Q: What does the study of doping limits (r²SCAN, against HSE06's band edges) give for Y2ScGa3O9 (P63cm)?
A: The p-type Fermi level limit above Ev is 1.50 eV and the depth of the n-type pinning level below the bottom of the conduction band is -0.02 eV.

Q: What does DFT-r2SCAN give for SmAsO4 (I41/amd)?
A: The D_calc is 5.79 g/cc and the formation energy with respect to competing phases is -262 meV per atom.

Q: What does r²SCAN with the RPA's correction give for a neutral N-site vacancy (V_N) in Nb3SiN (Cmcm)?
A: The N vacancy formation energy with RPA correction is 2.20 eV.

Task: estimate the DFT-HSE06 result for Sr3Nb2O7 (I4/mmm).
Answer: D_calc 5.60 g/cc and formation energy with respect to competing phases 60 meV per atom

Q: What does DFT-PBEsol give for FeCo4 (I4/m) (compare: elements)?
A: The band gap calculated with the PBEsol functional is 0.00 eV.

Task: estimate the DFT-r2SCAN result for Gd2HgO4 (P-3m1).
Answer: max. atomic moment 6.84 μ_B, saturation magnetization 0.00 T and magnetic energy difference ΔE = E_other − EFM (lowest-energy other order) -3 meV per magnetic atom

Q: What does DFT-r2SCAN give for NbAsTe (Immm)?
A: The bulk modulus B is 96 GPa.

Task: estimate the the study of a defect (r²SCAN, against HSE06's band edges) result for Li at an interstitial site (Li_i) in Ga3AlO6 (P-1).
Answer: defect formation enthalpy at mid-gap EF under the growth conditions most favourable to the defect 1.06 eV and E_f(Li_i) at EF = E_VBM + Eg/2 with μ_Li at its elemental value -1.28 eV

Task: estimate the DFT-r2SCAN result for the (111) surface of LaRu2B2 (Fddd).
Answer: vacuum work function 2.88 eV

Task: estimate the HSEsol result for Li2BaBi2 (I4/mmm).
Answer: average volume per atom 28.0 Å³/atom

Q: What does r²SCAN+rVV10 give for Cd2BeTe3(100) (Cmc21)?
A: The γ_surf is 0.38 J m-2.

Task: estimate the DFT-r2SCAN result for AgZn2Al(101) (Pmm2).
Answer: non-dissociative CH4 adsorption energy with the r2SCAN functional -0.10 eV

Q: What does RPBE give for Eu3CdO(100) (Pm-3m)?
A: The RPBE adsorption energy of N is -0.95 eV.

Q: What does DFT-r2SCAN give for Ti2Ga3(100) (P4/m)?
A: The γ_surf is 1.68 J m-2.

Task: estimate the DFT-r2SCAN result for Sc4CoRu3(100) (I4/mmm).
Answer: vacuum work function 3.93 eV

Q: What does DFT-r2SCAN give for the (100) surface of CeRuRh (Imma)?
A: The γ_surf is 1.46 J m-2.

Q: What does r²SCAN+rVV10 give for YZrSn (I4/mmm)?
A: The D_calc is 6.34 g/cc, the formation energy with respect to competing phases is 27 meV per atom, the cohesive energy per atom is 5.30 eV atom⁻¹ and the D(EF) is 0.58 per eV per atom.

Task: estimate the RPBE result for In5Bi2Te (Cm) (remark: on (20−1)).
Answer: double-layer capacitance (RPBE) 16.9 μF/cm² and potential of zero charge (RPBE) -0.95 V

Q: What does DFT-HSE06 give for stannite-type Cu2ZnSiS4?
A: The calculated VBM–CBM gap is 2.55 eV.
Measurements on Cu2ZnSiS4 (β) find an optical gap of 3.2 eV (powder, approximate, absorption edge of α/β mixture, diffuse reflectance).

Q: What does r²SCAN+U give for Bi3FeO6 (Cmc21)?
A: The average volume per atom is 15.4 Å³/atom.

Q: What does r²SCAN+U ΔSCF, scaled to measurement give for Ca2ZrO4 (Pbam)?
A: The estimated E_abs (Ce³⁺, lowest 4f→5d) is 2.87 eV.

Q: What does DFT-r2SCAN give for LaScGe (I4/mmm)?
A: The bulk modulus B is 65 GPa.

Q: What does HSE06, as a correction to r²SCAN+rVV10 give for HoBiSe3(100) (Pnma) (remark: 4f levels left out)?
A: The HSE06 E_vac − E_VBM at the most stable surface is 5.71 eV and the EA (HSE06) is 3.82 eV.

Q: What does r²SCAN+rVV10 give for AgBiTe2 (R-3m)?
A: The average volume per atom is 29.1 Å³/atom.
As measured, AgBiTe2 (P-3m1) has a volume of 29.89 Å³/atom (diffraction).